Computed values

Compound; Space group; Functional; Remark; Result; experiment
Pt2CsSe3; R-3m, no. 166; r2SCAN+rVV10; -; "density 7.55 g/cm³; energy above competing phases -33 meV/atom; cohesive energy 4.28 eV/atom"; -
Zn10Pd7Ca2; R3m, no. 160; r²SCAN; -; formation energy -0.52 eV per atom; -
ordered Rb0.75K1.25S; P-43m, no. 215; HSE06; -; computed band gap 3.09 eV; -
Ni2MgSi2; I4/mmm, no. 139; r²SCAN; -; computed band gap 0.00 eV; -
Ru4MoLaGe3; I4mm, no. 107; r²SCAN; -; bulk modulus 170 GPa; -
BiNaTe2; R-3m, no. 166; HSE06; -; computed least direct gap 1.87 eV; -
LaBiAl2O6; R3; HSE06; -; "computed least direct gap 4.82 eV; density 7.60 g/cm³; energy above competing phases 43 meV/atom"; -
GaPtIrUSi; P4/nmm, no. 129; r²SCAN; -; formation energy -0.95 eV per atom; -
Ba2Fe2O5; I-42m; a study of an altermagnet's splitting in HSE06 (with r2SCAN+rVV10's k-mesh correction); from a coarse k-mesh; mean altermagnetic splitting in HSE06 0.090 eV; -
LiCs3BS4; P-1, no. 2; r²SCAN; -; magnetic moment 0.00 μB per atom; -
Nowotny–Juza ZnLiN; -; QSGW with the vertex; -; "band gap by QSGW with the vertex 2.45 eV; least direct gap by QSGW with the vertex 2.45 eV"; band gap 1.98 eV (photoacoustic spectroscopy), band gap 1.91 eV (at an unstated temperature)
Rb2SnI6; P21/c; HSE06; -; computed least direct gap 1.37 eV; -
SnEu; Cmcm, no. 63; r²SCAN; -; formation energy -0.81 eV per atom; -
MnHf; Pm-3m, no. 221; PBE; -; volume 16.0 Å³ per atom; -
NbO; Pm-3m, no. 221; PBE; -; magnetic moment 0.00 μB per atom; -
Al2BeS4; I-4, no. 82; r²SCAN; -; volume 19.1 Å³ per atom; -